DFT results

- ZnSiN2 (R3m), (11-20) surface, 7.7 Å film: DFT-PBE VBM depth below vacuum 5.5 eV
- tetragonal AsB2Sb (P-4m2, tetragonal), Ge at the Sb position, 1 out of 8: PET-OMAD-S (machine-learned potential) ΔE_sub -0.3 eV
- orthorhombic ordered W0.5Mo0.5 (Cmmm, orthorhombic): DFT-r2SCAN mean density of states in a window of roughly ±0.2 eV centred on E_F 0.483 states/eV per atom, average Fermi velocity 7.994 10⁵ m/s
- tetragonal ordered W0.5Mo0.5O3 (P4mm, tetragonal): DFT-PBEsol length of lattice vector a 5.289 Å, c 3.985 Å
- orthorhombic BiCl4Tl (Cmmm, orthorhombic), (010) face, 5.1 Å thin film: DFT (LDA) (remark: doubtful: it includes the strain energy of another functional's geometry) E_surf 0.1 J m-2
- TiNbSiGe (Cm), (010) surface, 9.1 Å film: DFT-PBE E_surf 1.7 J m-2
- monoclinic Fe2MoNi2 (C2/m, monoclinic): DFT-PBE volume 12 Å³/atom
- tetragonal Ba2CuO2Te (P4/mmm, tetragonal), neutral Te-site vacancy, 24 atoms per supercell: DFT-PBE mean outward relaxation of the nearest neighbours around the defect 0.002 Å, maximum host-atom displacement Δr_max 0.104 Å
- Heusler LuCu2In (Fm-3m): DFT-PBEsol length of lattice vector a 6.451 Å, ρ_calc 10.31 g cm⁻³, average nearest-neighbor distance 2.793 Å, minimum distance between any two atoms 2.793 Å; vs experiment: a = 6.509 Å (MnCu2Al type)
- rhombohedral ordered ZnS0.5Se0.5 (R3m, rhombohedral), (11-20) face, 4.0 Å thin film: DFT-PBE average nearest-neighbor distance 2.307 Å, slab thickness between the outermost nuclei 2.508 Å, minimum distance between any two atoms 2.269 Å
- Al2CS (R3m), (11-20) surface, 6.9 Å film: DFT-r2SCAN VBM depth below vacuum 4.9 eV
- hexagonal S2W (P63/mmc, hexagonal), atomically thin sheet, 1 ML: PBE+D3(BJ) cleavage energy E_cl 0.6 J m-2
- PtNiCu2 (Cm), (010) surface, 7.9 Å film: BLYP mean density of states in a window of roughly ±0.2 eV centred on E_F 0.910 states/eV per atom, highest spin moment of any atom 0.634 Bohr magnetons
- monoclinic ordered AgAlSe1.5S0.5 (C2, monoclinic): DFT (LDA) electron effective mass m* 0.15 m0
- orthorhombic MoW5 (Cmmm, orthorhombic), (010) face, 6.7 Å thin film: EAM (force field) E_surf 2.5 J m-2
- trigonal Te2Zr (P-3m1, trigonal), atomically thin sheet, 1 ML: LDA (VWN) mean density of states in a window of roughly ±0.2 eV centred on E_F 0.350 states/eV per atom
- Hf3SSe5, atomically thin sheet: DFT-PBEsol VBM depth below vacuum 5.6 eV
- rhombohedral Bi2GeI2 (R-3m, rhombohedral): DFT (LDA) B_0 30 GPa
- orthorhombic perovskite Br3CsPb: AM05 formation energy per atom -1.5 eV atom⁻¹
- tetragonal SSeSn (I41md, tetragonal), (110) face, 5.3 Å thin film: DFT-r2SCAN (remark: doubtful: it includes the strain energy of another functional's geometry) E_surf 0.3 J m-2
- Hf2ZrSeS5, sheet: DFT-r2SCAN (remark: doubtful: it includes the strain energy of another functional's geometry) formation energy per atom -1.8 eV atom⁻¹
- rock-salt InN: DFT-PBEsol (remark: doubtful) mean density of states in a window of roughly ±0.4 eV centred on E_F 0.045 states/eV per atom
- orthorhombic ordered NiGe0.5Si0.5 (Pmc21, orthorhombic), (010) face, 5.7 Å thin film: DFT (LDA) work function Φ 4.7 eV
- monoclinic ordered CsGeCl1.5Br1.5 (Cm, monoclinic): PET-OMat-S+D3(BJ) (machine-learned potential) formation energy per atom -1.5 eV atom⁻¹
- MgMnGe (P4/nmm), (100) surface, 9.7 Å film: SevenNet-l3i5 (machine-learned potential) E_surf 1.0 J m-2
- hexagonal NbSe2 (P63/mmc, hexagonal), atomically thin sheet, 3 monolayers: DFT-PBEsol work function Φ 5.6 eV; vs experiment: NbSe2 (P63/mmc): work function 5.9 eV
- cubic Ag3AuCd4Sb4 (P-43m, cubic): PET-OMAD-S (machine-learned potential) formation energy per atom 0.0 eV atom⁻¹
- orthorhombic Cs5NaO12Rb6 (Pmm2, orthorhombic): PBE+D3 formation energy per atom -1.2 eV atom⁻¹
- rock-salt LiCl (Fm-3m), (110) surface, 14.3 Å film: DFT-PBE E_surf 0.3 J m-2
- LaSO (Cmce), (110) surface, 8.0 Å film: DFT-r2SCAN E_vac − E_CBM 1.6 eV
- Rb3CuO2 (P21/c), neutral H interstitial, 24-atom cell: DFT (LDA) (remark: doubtful) total magnetization of the cell 0.166 Bohr magnetons, highest spin moment of any atom 0.007 Bohr magnetons
- α-cristobalite O2Si, neutral O-site vacancy, Si-rich environment, 24 atoms per supercell: MACE-MPA-0+D3(BJ) (machine-learned potential) defect formation energy 1.3 eV